Computed values

At the GGA-PBEsol level, TiVO4 (I-4m2) (at 16 GPa) shows an a-axis lattice constant of 3.726 Å, a c-axis lattice parameter of 8.555 Å, a mass per unit volume of 4.553 g/cm3, a mean nearest-neighbour (NN) spacing of 1.875 Å, a shortest O–neighbor distance in the first coordination shell of 1.871 Å and a first-shell O bond distance (max.) of 1.966 Å.
According to GGA-PBE, BAl2N3 (P6_3mc) has a cell volume per atom of 9.1 Å³ per atom.
At the GGA-PBE level, open-framework silicon (Si24) (Cmcm) (-3% biaxial strain in the (100) plane) shows a strain energy of 24.45 meV/atom and an average in-plane stress (tensile positive) of -6.084 GPa.
At the GGA-PBE level, a two-dimensional crystal of As2STe2 (remark: doubtful) shows a mh* (harmonic average over directions) of 0.435 m₀.
At the MACE-MPA-0+D3(BJ) (machine-learned potential) level, AgLi3H8N4 (I-4) (-1.5% biaxial strain in the (001) plane) shows a cell volume per atom of 8.5 Å³ per atom.
According to r²SCAN, MgZnF4 (Cmmm) has an average electron effective mass of 0.52 m₀.
According to GGA-PBE, GeSi3O8 (C2/m) has an average electron effective mass of 0.48 m₀.
According to GGA-PBEsol, Ta2CrC3 (C2/m) has a near-Fermi-level density of states (DOS, window half-width ≈ 0.4 eV) of 0.381 states/eV per atom, a spin polarisation of the electronic states near the Fermi level of 7.03 % and a maximum local spin moment of 1.649 Bohr magnetons.
According to GGA-PBEsol, GeSi5N8 (I-4) (-0.8% biaxial strain in the (001) plane) has a strain energy of 1.354 meV/atom and an average in-plane stress (tensile positive) of -2.635 GPa.
According to rVV10, Mo2S2SeTe (P3m1) (+0.5% biaxial strain in the (0001) plane) (remark: doubtful: the gap is so narrow that the bands may be inverted) has an average electron effective mass of 0.74 m₀.
At the vdW-DF-C09 level, CdZnSe2 (P63mc) (+3% biaxial strain in the (0001) plane, other dimensions held) shows a theoretical direct gap Eg,dir of 0.713 eV. Measurements on unstrained CdZnSe2 (alloy, F-43m) find a band gap of 2.1 eV (experimental value quoted from Adachi's 2009 compilation).
According to HSE06@PBE, CdSnO3 (cadmium metastannate) (C2/m) (+2% biaxial strain in the (010) plane, other dimensions held) has a theoretical direct gap Eg,dir of 1.875 eV. In experiments on unstrained CdSnO3 (Pnma), the optical gap is 3.0 eV (at an unstated temperature).